Task: estimate the PET-OMat-S (machine-learned potential) result for Sr2CdP2 in P3m1 (remark: without LO-TO splitting).
Answer: highest zone-center phonon frequency 228 cm-1

Task: estimate the r2SCAN meta-GGA result for GeSiC in Imm2 (+1.5% uniaxial strain along [100]) (remark: without LO-TO splitting).
Answer: highest zone-center phonon frequency 679 cm-1

Q: What does r2SCAN meta-GGA give for Ba3SrCa4Sb4 in Amm2?
A: The formation energy is -1.14 eV/atom.

Task: estimate the r2SCAN meta-GGA result for BaLaZn2Si2 in P-3m1 (remark: without LO-TO splitting).
Answer: highest zone-center phonon frequency 300 cm-1

Task: estimate the GFN1-xTB (tight binding) result for Pb6HgSTe6 in R3m.
Answer: shear modulus (Hill average) 43.35 GPa, Young's modulus (Hill average) 112.8 GPa, elastic constant C11 153.0 GPa, elastic constant C12 46.28 GPa, elastic constant C13 83.24 GPa and elastic constant C33 115.7 GPa

When unstrained Cs2LiInCl6 (R-3m) is measured, the highest zone-centre phonon is 321 cm⁻¹ (powder, Raman).
Task: estimate the HSE06 hybrid DFT result for Cs2LiInCl6 in P-3m1 (under uniaxial strain of +1.5% in the [1-100] direction) (remark: without LO-TO splitting).
Answer: highest zone-center phonon frequency 324 cm-1

Q: What does LDA (VWN) give for PtPd3 in Cmmm (remark: doubtful: it includes the strain energy of another functional's geometry)?
A: The energy relative to the Pm-3m structure is 0.72 meV/atom.

Task: estimate the MACE-MPA-0 (machine-learned potential) result for VMnRu2 in P4/mmm.
Answer: bulk modulus 222 GPa

Q: What does DFT (PBEsol) give for Si3Ge11 in R3m?
A: The volume is 22.1 Å³/atom.

As measured, ZnTe (F-43m) has a band gap of 2.3 eV (zincblende).
Q: What does SOGGA give for sphalerite zinc telluride?
A: The calculated band gap is 1.32 eV.

Task: estimate the PET-OMAD-S (machine-learned potential) result for ZrRuAl2 in F-43m.
Answer: bulk modulus 147 GPa

Q: What does MACE-MPA-0 (machine-learned potential) give for Ba2VO4 in I4/mmm?
A: The lowest optical phonon at the zone centre (negative if imaginary) is 87.98 cm⁻¹.

Q: What does DFT (PBEsol) give for CaAg2 in Imma?
A: The phonon-limited resistivity at 300 K is 7.5 μΩ cm.

Task: estimate the AM05 result for CdLu2SiO6 in R-3.
Answer: formation energy -2.72 eV/atom

Q: What does PET-OMat-S (machine-learned potential) give for HfCu4Zn in F-43m?
A: The volume is 13.7 Å³/atom.

Task: estimate the DFT (PBEsol) result for CoB (cobalt monoboride) in P6_3/mmc.
Answer: density of states within about 0.2 eV of the Fermi level 0.198 states/eV per atom and mean Fermi velocity 5.224 10⁵ m/s

Q: What does MACE-MPA-0 (machine-learned potential) give for TaRuN2 in Pmma?
A: The bulk modulus is 306 GPa.

In experiments on Au0.5Pt0.5 (alloy), the resistivity is 43.5 μΩ cm (quenched single-phase solid solution, approximate maximum near 50% Au).
Q: What does r2SCAN meta-GGA give for PtAu in Pmmn?
A: The phonon-limited resistivity at 300 K is 10.2 μΩ cm.

Task: estimate the HSE06 hybrid DFT result for CaZnOTe in P6_3mc.
Answer: calculated band gap 2.41 eV

Task: estimate the HSE06 hybrid DFT result for Sn4GeTe5 in I4.
Answer: volume 31.4 Å³/atom

Task: estimate the r2SCAN meta-GGA result for TiTa4Mo in C2/m (under uniaxial strain of +1.5% in the [100] direction).
Answer: density of states within about 0.2 eV of the Fermi level 1.246 states/eV per atom, energy relative to the unstrained cell 2.122 meV/atom and uniaxial stress, positive in tension 2.547 GPa

Task: estimate the r2SCAN meta-GGA result for PdPtH6 in R-3 (-1.6% equibiaxial strain in (10-10)) (remark: without LO-TO splitting).
Answer: highest zone-center phonon frequency 2069 cm-1

Q: What does DFT (PBEsol) give for MnTiF6 in R-3?
A: The formation energy is -3.02 eV/atom.

Q: What does WC give for BaPtZn2 in R-3m?
A: The calculated band gap is 0.00 eV.